formula; symmetry; system; functional; remark; result; measured
Co6Fe5Si(001); Immm, orthorhombic; film thickness 5.9 Å; r2SCAN meta-GGA; -; surface energy 2.81 J/m^2; -
Au2Ca3Sr4; C2/m, monoclinic; neutral nitrogen interstitial, 27-atom cell, μi = μi(pure element); r2SCAN meta-GGA; -; ΔEf -1.78 eV; -
GaFe4Ti5(101); P4/mmm, tetragonal; film thickness 8.6 Å; r2SCAN+rVV10; -; near-Fermi-level density of states (DOS, window half-width ≈ 0.2 eV) 0.689 states/eV per atom; -
Ni2PdPt; R-3m, rhombohedral; -; DFT (PBEsol); -; incompressibility 230 GPa; -
Y8CSe3S4; R-3m; -; HSEsol; -; near-Fermi-level density of states (DOS, window half-width ≈ 0.4 eV) 0.286 states/eV per atom; -
Mo8V3(100); C2/m, monoclinic; film thickness 4.7 Å; DFT (PBEsol); -; surface energy 3.33 J/m^2; -
Cu5Co2(100); Immm, orthorhombic; film thickness 6.1 Å; MS0; doubtful; "near-Fermi-level density of states (DOS, window half-width ≈ 0.2 eV) 0.403 states/eV per atom; spin polarization ratio near the Fermi energy 3.43 %"; -
Hg4Cd2SeS5; P1, triclinic; -; MACE-MPA-0+D3(BJ) (machine-learned potential); -; incompressibility 54 GPa; -
PdRb2N2O4Cl2; Cmce, orthorhombic; neutral copper interstitial, 44-atom supercell; r2SCAN meta-GGA; -; maximum displacement of a host atom from its unrelaxed position 1.524 Å; -
Zr5BSn3; P63/mcm, hexagonal; neutral zirconium monovacancy (17-fold site), 36-atom supercell; HSE06 hybrid DFT; -; near-Fermi-level density of states (DOS, window half-width ≈ 0.4 eV) 0.512 states/eV per atom; -
ordered TaW0.5Mo0.5Se4; P-6m2, hexagonal; neutral selenium monovacancy (site 2 of 4), 36-atom supercell; rVV10; -; near-Fermi-level density of states (DOS, window half-width ≈ 0.4 eV) 0.433 states/eV per atom; -
Y2MgS3; P-3m1, trigonal; -; HSE06 hybrid DFT; doubtful; near-Fermi-level density of states (DOS, window half-width ≈ 0.2 eV) 0.224 states/eV per atom; -
Al4Co3; R-3m, rhombohedral; -; r2SCAN+rVV10; -; near-Fermi-level density of states (DOS, window half-width ≈ 0.2 eV) 0.684 states/eV per atom; -
MnCr5Si2; P-4m2, tetragonal; neutral silicon antisite on the chromium site (site 2 of 2), 32-atom cell, μi = μi(pure element); rSCAN; doubtful: it includes the strain energy of another functional's geometry; ΔEf 0.72 eV; -
Ag3Sn; P63/mmc; -; r2SCAN meta-GGA; -; near-Fermi-level density of states (DOS, window half-width ≈ 0.2 eV) 0.263 states/eV per atom; -
Hf4GeC2Bi; P-6m2; (11-20) surface, 8.3 Å film; r2SCAN meta-GGA; -; near-Fermi-level density of states (DOS, window half-width ≈ 0.2 eV) 0.436 states/eV per atom; -
ordered CoNiGe0.5Si1.5(110); Fmm2, orthorhombic; film thickness 8.8 Å; DFT (PBEsol); -; work function 4.90 eV; -
TlHg2CsTeSe3; P1, triclinic; -; vdW-DF2; doubtful: it includes the strain energy of another functional's geometry; mixing energy relative to CsHg2TlTe4 and CsHg2TlSe4 in the I222 structure 4.538 meV atom⁻¹; -
NbTaSi(110); Fmmm, orthorhombic; film thickness 8.8 Å; r2SCAN meta-GGA; -; near-Fermi-level density of states (DOS, window half-width ≈ 0.2 eV) 0.669 states/eV per atom; -
Ni3PtFe4; P4/mmm, tetragonal; -; PBEsol+DMFT; -; "largest persistent d-electron local moment in the paramagnet 2.358 μB; largest equal-time local magnetic moment of any d shell 2.660 μB"; -
ordered Cd0.25Zn0.75S0.75Se0.25(010); Cm, monoclinic; film thickness 5.9 Å; DFT-LDA; -; electron affinity (EA) 4.13 eV; -
CuGaO2; Pna21; Ge substituting for Ga, 1 in 8; HSE06 hybrid DFT; -; "computed largest eigenvalue gap in the neighborhood of the Fermi level 0.548 eV; computed electronic gap between occupied and empty levels 0.000 eV"; CuGaO2 (Pna21): optical gap 1.47 eV (at an unstated temperature, by diffuse reflectance, on a powder)
Au3RbSi(11-20); R3m, rhombohedral; film thickness 17.0 Å; DFT-LDA; -; work function 3.58 eV; -
zinc metasilicate (ZnSiO3); R3m, rhombohedral; gallium on the zinc site, sublattice concentration 1/7; DSH; doubtful: a hybrid seldom loses a moment, so this one has probably kept a false state from its start; "computed largest eigenvalue gap in the neighborhood of the Fermi level 3.014 eV; computed electronic gap between occupied and empty levels 0.000 eV; total spin moment per cell 0.000 μB; largest local spin magnetic moment μ_spin 0.000 μB"; -
TiZnGa; P63/mmc; Cd substituting for Zn, 25% Cd; DFT (PBEsol); doubtful: the average over energy may be far from the value at the Fermi level itself, and can even change the other way; near-Fermi-level density of states (DOS, window half-width ≈ 0.4 eV) 0.519 states/eV per atom; -
Ga4Al2SeS5; Cm, monoclinic; -; HSE06+D3; -; average bond length from Al to its 4 closest atoms 2.390 Å; -
WYC2(110); Pnma, orthorhombic; film thickness 7.2 Å; DFT (PBEsol); -; work function 3.80 eV; -
Cd2PtPd3; P4/mmm, tetragonal; -; HSEsol; -; near-Fermi-level density of states (DOS, window half-width ≈ 0.4 eV) 0.452 states/eV per atom; -
ordered LiCl0.75Br0.25; Pm-3m, cubic; neutral chlorine antisite on the bromine site, 32-atom cell, μi = μi(pure element); DFT-LDA; -; ΔEf -0.53 eV; -
AlIn3N3As; P3m1, trigonal; sulfur on the arsenic site, sublattice concentration 1/4; r2SCAN meta-GGA; -; "a-axis length 3.641 Å; unit-cell edge length c 11.89 Å; mean distance between the dopant and its 4 nearest neighbours 2.448 Å; change in average atomic volume -0.199 %"; -
Co2MnTa; Fm-3m, cubic; neutral tantalum monovacancy, 32-atom supercell; r2SCAN+rVV10; -; "near-Fermi-level density of states (DOS, window half-width ≈ 0.4 eV) 0.495 states/eV per atom; spin polarization ratio near the Fermi energy 48.68 %; total spin moment per cell 43.7 μB; largest local spin magnetic moment μ_spin 3.563 μB"; -
ordered LaP0.8Sb0.2; C2/m, monoclinic; neutral lanthanum monovacancy (next to 5 P and 1 Sb), 30-atom supercell; HSE12s; -; near-Fermi-level density of states (DOS, window half-width ≈ 0.4 eV) 0.386 states/eV per atom; -